Pt2SiGe2 [R3m] was studied in HSE06, where its density of states within about 0.2 eV of the Fermi energy equals 0.250 states/eV per atom.

Fe6IrSi [R-3m, no. 166] was studied in r²SCAN, where its Voigt–Reuss–Hill shear modulus equals 65.27 GPa, its VRH Young's modulus equals 174.6 GPa, its elastic stiffness coefficient c11 equals 320.8 GPa, its elastic stiffness coefficient c12 equals 137.6 GPa, its elastic stiffness coefficient c13 equals 92.44 GPa and its elastic stiffness coefficient c33 equals 329.7 GPa.

C18H18Cl2N2O2 [P-1, no. 2] ((010) plane strained biaxially by -2%) was studied in B3PW91, where its computed band gap E_g equals 4.3 eV.

Measurements on VS (P63/mmc) at ambient pressure find a volume of 14.21 Å³/atom (diffraction). Within vdW-DF3-opt1, NiAs-type VS [P63/mmc] (at 2.5 GPa) is found to have an average volume per atom of 13 Å^3/atom.

Within MACE-MPA-0 (machine-learned potential), MoFe2Pt3 [P4/mmm, no. 123] ((001) plane strained biaxially by -1.6%) is found to have a strain energy per atom of 9.729 meV/atom and a mean in-plane stress σ_∥ (positive = tensile) of -6.967 GPa.

Within PET-OMat-S (machine-learned potential), Ta6PdGa [Pm-3, no. 200] (remark: without LO-TO splitting) is found to have a highest-frequency Γ mode without LO–TO splitting of 231 1/cm.

Within SevenNet-0 (machine-learned potential), SrSiOSe2 [P2_12_12_1, no. 19] is found to have a formation energy from the elements of -1.8 eV/atom.

Within r2SCAN+D3(BJ), alpha-CF4 is found to have a computed band gap E_g of 10.5 eV.